- ScAg2Ga [Fm-3m]: DFT (LDA) bulk modulus 119 GPa
- rock-salt MgSe: revPBE bulk modulus 57 GPa [expt.: bulk modulus = 62.8 GPa (powder, energy-dispersive X-ray diffraction under pressure)]
- zinc-blende SiGe, biaxially strained by -1% in the (001) plane: DFT-PBEsol bulk modulus 86 GPa
- rock-salt TiC [Fm-3m]: DFT-PBEsol bulk modulus 267 GPa [expt.: bulk modulus = 242 GPa (NaCl structure, from elastic constants)]
- zinc-blende CuCl: DFT-PBEsol bulk modulus 62 GPa [expt.: bulk modulus = 39.3 GPa (sphalerite)]
- TaSiC2 [No. 156]: PET-MAD-S 1.6 (machine-learned potential) bulk modulus 211 GPa
- LaMgBN [No. 129]: PET-OMat-S (machine-learned potential) bulk modulus 89 GPa
- MgCu2-type LuAl2: DFT-PBEsol bulk modulus 89 GPa
- ZrSc3Ru4 [No. 229]: DFT-PBEsol bulk modulus 170 GPa
- β-CsCl: DFT-PBEsol bulk modulus 15 GPa [expt.: CsCl (CsCl structure, Pm-3m): bulk modulus = 18.27 GPa (298 K, from single-crystal elastic constants)]
- Nb2AsP [No. 187]: PET-MAD-S 1.6 (machine-learned potential) bulk modulus 163 GPa
- Hf2TiC2N [P-3m1]: SevenNet-l3i5 (machine-learned potential) bulk modulus 236 GPa
- K4ZnAsP [No. 160]: DFT-PBEsol bulk modulus 17 GPa
- Heusler NbRu2Al, at 3 gigapascals: DFT-PBEsol bulk modulus 264 GPa
- θ-TaN [P-6m2]: DFT-PBE bulk modulus 340 GPa [expt.: bulk modulus = 369 GPa (powder, synchrotron XRD in a diamond anvil cell to 41 GPa)]
- ZrTaGe2 [No. 123]: DFT-r2SCAN bulk modulus 138 GPa
- HgZnS2 [No. 186]: Stillinger-Weber (force field) bulk modulus 87 GPa
- pyrite-type OsTe2: DFT-PBEsol bulk modulus 149 GPa
- tetragonal CrB [I41/amd]: DFT-PBEsol bulk modulus 322 GPa [expt.: CrB (Cmcm): bulk modulus = 269 GPa (powder, X-ray diffraction under hydrostatic compression)]
- Cd2STe [No. 160]: DFT-PBEsol bulk modulus 49 GPa
- B2PSb [R3m], +1.5% uniaxial strain along [0001]: DFT-PBEsol bulk modulus 123 GPa
- CaSiO3 [No. 167]: DFT-PBEsol bulk modulus 77 GPa [expt.: CaSiO3 (perovskite, Pm-3m): bulk modulus = 232 GPa (X-ray diffraction compression)]
- NaInSe2 [No. 166]: PET-OMAD-S (machine-learned potential) bulk modulus 41 GPa
- TiWMoAl [No. 216]: DFT-r2SCAN bulk modulus 204 GPa